According to r2SCAN+U, K2MoF6 [P-3m1] has a volume per atom of 15.1 Å^3/atom.
At the r2SCAN level, K2SO3 [P-3m1, trigonal] shows a volume per atom of 17.7 Å^3/atom.
According to r2SCAN, W9O25Cl4 [Amm2, orthorhombic] has a volume per atom of 16.0 Å^3/atom.
At the HSE06 level, Al2BaSe4 [Cccm, orthorhombic] shows a volume per atom of 29.3 Å^3/atom.
According to r2SCAN+rVV10, CsRbO [R3m] has a volume per atom of 29.4 Å^3/atom.
At the r2SCAN level, Co14Fe3Y2 [R-3m, rhombohedral] shows a volume per atom of 12.8 Å^3/atom.
According to r2SCAN, Hf2PuO6 [P21/c, monoclinic] has a volume per atom of 12.2 Å^3/atom.
At the r2SCAN level, Rb2C2 [P-62m, hexagonal] shows a volume per atom of 27.4 Å^3/atom.
According to r2SCAN, Cr2CaAs2 [I4/mmm, tetragonal] has a volume per atom of 19.4 Å^3/atom.
According to PBE, CrVB [Cmcm, orthorhombic] has a volume per atom of 10.0 Å^3/atom.
At the r2SCAN level, Co4NaO8 [I4/m, tetragonal] shows a volume per atom of 9.4 Å^3/atom.
At the r2SCAN level, RbO4 [I-42m, tetragonal] shows a volume per atom of 20.3 Å^3/atom.
According to r2SCAN, Fe2S3 [P-4, tetragonal] has a volume per atom of 22.4 Å^3/atom.
At the r2SCAN+D3 level, EuTe [F-43m, cubic] shows a volume per atom of 48.5 Å^3/atom. Experiment gives EuTe (Fm-3m) a volume of 35.68 Å³/atom (diffraction).
According to PBE, PbPt2Nd2 [P4/mbm, tetragonal] has a volume per atom of 24.7 Å^3/atom.
According to r2SCAN, LaAuSi [P63/mmc] has a volume per atom of 23.4 Å^3/atom.